Simulation summary

Calculations on Fe7Ga (I4/mmm) (+1.5% biaxial strain in the (110) plane) with r2SCAN yield a magnetization M of 2.25 Bohr magnetons per atom.
Calculations on CsCl-type CoSi (Pm-3m, cubic) (-0.75% biaxial strain in the (001) plane) with HSE06 yield a magnetization M of 0.47 Bohr magnetons per atom.
With HISS, we obtain for NbFe4Au (F-43m) (on the lattice of ZrFe4Au) a magnetization M of 1.66 Bohr magnetons per atom.
With rVV10, we obtain for the Ta-V-Mn-Co compound Ta2VMnCo2 (C2/m, monoclinic) a magnetization M of 0.22 Bohr magnetons per atom.
With HSE06, we obtain for Co2FeAl (Fm-3m) (+0.75% uniaxial strain along [111]) a magnetization M of 1.30 Bohr magnetons per atom. When unstrained Co2FeAl (Fm-3m) is measured, the saturation moment per atom is 1.175 μB (polycrystal, 10 K, M-H loop).
With TPSS, we obtain for KRuO3 (P21/m) a magnetization M of 0.20 Bohr magnetons per atom.
With LDA+SOC, we obtain for PrIrSi (praseodymium iridium silicide) (P4/nmm, tetragonal) (remark: 4f moments left out) a magnetization M of 0.00 Bohr magnetons per atom.
With MS-PBEl, we obtain for LaMnCoGe2 (lanthanum manganese cobalt germanide) (I-4m2, tetragonal) a magnetization M of 0.96 Bohr magnetons per atom.
With WC, we obtain for the Mn-Co-Pt-Ni compound MnCoPtNi (P-1, triclinic) a magnetization M of 1.47 Bohr magnetons per atom.
With PBEsol, we obtain for Ta2Ti2CN3 (Pm) a magnetization M of 0.06 Bohr magnetons per atom.
With LDA, we obtain for MnZnSn2O6 (manganese zinc tin oxide) (R3, rhombohedral) a magnetization M of 0.50 Bohr magnetons per atom.
With HSE12s, we obtain for CaCo2O6 (calcium cobalt oxide) (P-31m, trigonal) (+0.75% uniaxial strain along [11-20]) a magnetization M of 0.44 Bohr magnetons per atom.
With PBEsol, we obtain for the Co-W-Mo compound CoWMo6 (C2/m, monoclinic) (remark: not the ground state) a magnetization M of 0.22 Bohr magnetons per atom.
Calculations on the Fe-Pt compound FePt5 (Cmmm, orthorhombic) with SOGGA yield a magnetization M of 0.75 Bohr magnetons per atom.
Calculations on hexagonal Fe3Sn (-1% uniaxial strain along [1-100]) with r2SCAN yield a magnetization M of 1.99 Bohr magnetons per atom. Experimentally, unstrained Fe3Sn (P63/mmc) has a saturation moment per atom of 1.7 μB (single crystal, 2 K, SQUID magnetometry).
Calculations on the Ag-Ce-Bi compound Ag3CeBi2 (P-3m1, trigonal) with LDA yield a magnetization M of 0.16 Bohr magnetons per atom.
Calculations on the Mn-Ag-Zn-In compound MnAgZnIn (P4mm, tetragonal) (-2.25% uniaxial strain along [110], other dimensions held) with PBEsol (remark: doubtful: it relaxed to a cell whose proportions differ from the given one's by over 8%) yield a magnetization M of 0.67 Bohr magnetons per atom.
With PBEsol, we obtain for VNb (Fd-3m) (on the lattice of TaNb) (remark: doubtful) a magnetization M of 0.13 Bohr magnetons per atom.
Calculations on SrFeF6 (strontium iron fluoride) (R-3, rhombohedral) with PBEsol+U yield a magnetization M of 0.50 Bohr magnetons per atom.
With rev-vdW-DF2, we obtain for Sr2FeAuO6 (strontium iron gold oxide) (R-3, rhombohedral) (remark: not the ground state) a magnetization M of 0.36 Bohr magnetons per atom.
Calculations on GdCo3B2 (gadolinium cobalt boride) (P6/mmm, hexagonal) with HSE06 yield a magnetization M of 1.36 Bohr magnetons per atom. When it is measured, the saturation moment per atom is 1.15 μB (magnetization).
Calculations on AcCuSeO6 (P312, trigonal) (on the lattice of AcCuTeO6) with PBEsol (remark: doubtful: two programs disagree under PBEsol) yield a magnetization M of 0.22 Bohr magnetons per atom.
Calculations on Sr2Pd2Mn2SiGe3 (C2, monoclinic) with HSE06 yield a magnetization M of 0.82 Bohr magnetons per atom.
Calculations on the Ca-Co-Sn compound CaCoSn (P4/nmm, tetragonal) with PBEsol yield a magnetization M of 0.18 Bohr magnetons per atom.